DFT results

Formula & Space group & Case & Functional & Remark & Result & experimental value \\
\hline
cubic barium stannate & - & at p = 5 GPa & PBE+D3(BJ)+SOC & - & volume 14.1 Å³/atom & BaSnO3 (Pm-3m) at ambient pressure: volume = 13.87 Å³/atom (diffraction) \\
CsCl-type LaCd & Pm-3m & at p = 3 GPa & PBEsol & without LO-TO splitting & highest zone-center phonon frequency 116 cm-1 & - \\
Ta2Nb3 & R-3m & cell parameters taken from Ta2Mo3 & PBEsol & - & resistivity times mean free path, ρλ (along c) 4.951 10⁻¹⁶ Ω m² & - \\
ScGa2YN4 & Cmmm & - & PBEsol & - & volume 11.4 Å³/atom & - \\
TiWN2 & P-6m2 & - & PBEsol & doubtful & resistivity from phonons at 300 K (in the basal plane) 22.92 μΩ cm; resistivity from phonons at 300 K (along c) 70.75 μΩ cm; electron-phonon coupling constant λ 0.119; electrons' mean free path at 300 K 13.72 nm & - \\
antifluorite lithium oxide & - & at p = 10 GPa & rigid-ion Morse (force field) & - & volume 7.7 Å³/atom & Li2O (Fm-3m) at ambient pressure: volume = 8.18 Å³/atom (diffraction) \\
Cu3InGa2O6 & C2/m & - & PBEsol & - & calculated band gap 0.66 eV & - \\
NaInSe2 & R-3m & - & PBEsol & - & elastic constant C33 61.08 GPa; elastic constant C44 22.59 GPa; Poisson's ratio (Hill average) 0.251; longitudinal speed of sound in a polycrystal 3.824 km/s; transverse speed of sound in a polycrystal 2.206 km/s; elastic Debye temperature 253.5 K & - \\
carbon & R-3m & - & GFN1-xTB (tight binding) & - & volume 8.7 Å³/atom & C (Fd-3m): volume = 5.67 Å³/atom (293 K, diffraction) \\
Zr3InN4 & Pm-3m & - & PBEsol & - & shear modulus (Hill average) 114.5 GPa; Young's modulus (Hill average) 294.1 GPa; highest zone-centre vibration of the computed cell 462.6 cm⁻¹; energy of mixing from ZrN and InN in the Fm-3m structure 130.4 meV/atom; Poisson's ratio (Hill average) 0.283; longitudinal speed of sound in a polycrystal 7.055 km/s & - \\
NbVCN & P3m1 & - & SevenNet-0 (machine-learned potential) & - & elastic constant C44 70.78 GPa; Poisson's ratio (Hill average) 0.329; longitudinal speed of sound in a polycrystal 7.735 km/s; transverse speed of sound in a polycrystal 3.903 km/s; elastic Debye temperature 596.4 K & - \\
L10 PdPt & P4/mmm & - & PBE & doubtful: the average over energy may be far from the value at the Fermi level itself, and can even change the other way & density of states within about 0.4 eV of the Fermi level 1.556 states/eV per atom & - \\